r²SCAN predicts that Sb substituting for Ge (next to 1 Ge, 4 Hf and 4 Ta) in Hf2Ta3Ge4 in P21/c (1 in 16) has an electronic density of states near the Fermi level (within about 0.4 eV) of 0.373 states/eV per atom.

PBEsol+D3(BJ) predicts that tetragonal LaMg2Zn4 (100) in #139 (t_film = 10.4 Å) (remark: doubtful: it includes the strain energy of another functional's geometry) has a specific surface energy of 1.6 J m⁻².

PBEsol predicts that In_Na^0 in monoclinic I4In2KNa in #10 (32-atom simulation cell, with respect to the elemental phases) has a formation energy of 1.6 eV.

PBEsol+SOC predicts that the (10-10) surface of UPdSn in P63/mmc (8.5 Å film) has a calculated VBM–CBM gap of 0.0 eV. In the lab, bulk UPdSn (CaIn2 type, P63/mmc) shows a band gap of 0 eV (a metal, no gap).

HSE06 gives tetragonal Ca2CoNNa in #123 a volume of 19 A^3/atom.

r²SCAN gives trigonal AlCu2FeO4 (10-10) in #164 (t_film = 12.2 Å) a net spin moment of 0.6 μB per atom.

HSE06 gives the (010) surface of Tl2PdClBr3 in Amm2 (10.1 Å film) a calculated VBM–CBM gap of 2.4 eV.

r²SCAN predicts that Se substituting for S in a sheet of NbS2 (1 in 24) has an electronic density of states near the Fermi level (within about 0.4 eV) of 0.276 states/eV per atom.

PBEsol gives tetragonal GaNi2V (110) in #123 (t_film = 5.6 Å) a specific surface energy of 2.0 J m⁻².

r²SCAN gives Be_Si in cubic calcium metasilicate perovskite in #221 (1 out of 7) (remark: doubtful: the moment doesn't fit the electron count, so bands are partly filled on this k-mesh) a net magnetic moment of the simulation cell (spin only) of 1.264 μB and a largest local magnetic moment (spin contribution) of 0.092 μB.

SevenNet-0 (machine-learned potential) gives I_Te (site 2 of 7) in monoclinic Ge2Sb4SeTe7 in #6 (1 out of 14) (remark: doubtful: it includes the strain energy of another functional's geometry) a substitution energy E_sub of -0.4 eV.

HSE06 predicts that monoclinic Bi2CaO4 (001) in #12 (t_film = 18.3 Å) has an ionization potential of 6.3 eV.

r2SCAN+rVV10+SOC predicts that a free-standing 2D crystal of monoclinic S2Se6Sn3Ti in #8 (N = 2 layers) (remark: doubtful) has an ionization potential of 6.2 eV.

PBEsol predicts that rhombohedral C2MoSi (11-20) in #160 (t_film = 4.6 Å) has a calculated VBM–CBM gap of 0.0 eV.

HSE06+D3(BJ) predicts that a free-standing 2D crystal of trigonal CoNbTe2 in #156 (N = 2 layers) has a calculated VBM–CBM gap of 0.2 eV.

LDA predicts that monoclinic Br2ClCs4H in #10 has a calculated largest eigenvalue gap in the neighborhood of the Fermi level of 2.930 eV and a calculated E_gap (HOMO-LUMO) of 2.930 eV.

optB86b-vdW gives tetragonal Cu4Ge in #87 a volume of 12 A^3/atom.

HSE06+D3(BJ) predicts that V_H^0 in rhombohedral BrHIY in #160 (28-atom host supercell) has a calculated largest eigenvalue gap in the neighborhood of the Fermi level of 2.211 eV, a calculated E_gap (HOMO-LUMO) of 1.259 eV, a net magnetic moment of the simulation cell (spin only) of 1 μB and a largest local magnetic moment (spin contribution) of 0.167 μB.

r²SCAN predicts that orthorhombic C4GeSi6Sn5 in #42 has a volume of 19 A^3/atom.

rVV10 predicts that a free-standing 2D crystal of monoclinic At2Br in #5 (N = 2 layers) has a CBM effective mass of 0.66 m0.

HSE12 predicts that tetragonal Al4Ir3Rh (100) in #139 (t_film = 6.3 Å) has a calculated VBM–CBM gap of 0.0 eV.

PET-OMat-S (machine-learned potential) predicts that a neutral Pd-on-Y antisite in Y2Pd6B in Fm-3m (36-atom cell, from the pure elements) has a formation energy of 2.4 eV.

r²SCAN predicts that Mg substituting for In (site 4 of 5) in In5GaP2Sb4 in Pmm2 (1 in 10) has a substitution energy E_sub of 0.1 eV.

SevenNet-l3i5 (machine-learned potential) gives H_i^0 in tetragonal Au2BaO2 in #141 (30-atom simulation cell, with respect to the elemental phases) a formation energy of 0.1 eV.

PBEsol predicts that monoclinic MgSSe5Zn5 in #6 has a calculated VBM–CBM gap of 1.4 eV.

r²SCAN predicts that monoclinic As4BeCdPb2 in #5 has a lattice constant a of 8.381 Å, a unit cell dimension b of 12.08 Å, a lattice constant c of 5.928 Å, a density of 6.537 g/cm^3, a nearest-neighbor distance averaged over all atoms of 2.439 Å and a mean interatomic distance between lead and its 4 nearest neighbouring atoms of 2.731 Å.

PBEsol+DMFT predicts that rhombohedral BaCo2O8P2 in #148 has a maximum long-time d-shell magnetic moment in the paramagnetic phase of 2.869 μB and a largest instantaneous d-shell moment m_inst of 2.892 μB.

vdW-DF2 gives trigonal CaP2Zn2 (10-11) in #164 (t_film = 9.2 Å) an ionization potential of 5.2 eV. As measured, CaP2Zn2 (P-3m1) has an ionisation energy of 5 eV (powder, photoelectron yield spectroscopy).

HSE06 gives orthorhombic Ag4Cu (100) in #63 (t_film = 5.9 Å) a workfunction of 4.1 eV.

PBEsol predicts that rhombohedral CoNi5Pt (11-20) in #160 (t_film = 6.4 Å) has an electronic density of states near the Fermi level (within about 0.2 eV) of 1.541 states/eV per atom, a spin polarisation near the Fermi level of -73.68 % and a largest local magnetic moment (spin contribution) of 1.938 μB.

vdW-DF-cx predicts that the (010) surface of MnFe3Co2 in Cmmm (17.9 Å film) has an electronic density of states near the Fermi level (within about 0.2 eV) of 0.993 states/eV per atom, a spin polarisation near the Fermi level of 26.61 % and a largest local magnetic moment (spin contribution) of 2.749 μB.

r2SCAN+rVV10 predicts that cubic CrH6K3 in #225 has a net spin moment of 0.3 μB per atom.